Compound & Space group & System & lab value & Method & Theoretical VBM–CBM gap [eV] \\
\hline
ScBa2TaO6 & #25 & - & ScBa2TaO6 (Fm-3m): band gap = 4.66 eV (powder, diffuse reflectance) & HSEsol & 2.6 \\
Li2ZnSnS4 & #82 & - & Li2ZnSnS4 (phase not stated): band gap = 2.87 eV & optB88-vdW & 2.1 \\
SrZrO2Se & P4/mmm & - & - & r²SCAN+D3(BJ) & 2.3 \\
Ta2NbSi6 & #21 & +2.4% biaxial strain in (001), no Poisson relaxation & - & DFT-PBE & 0.0 \\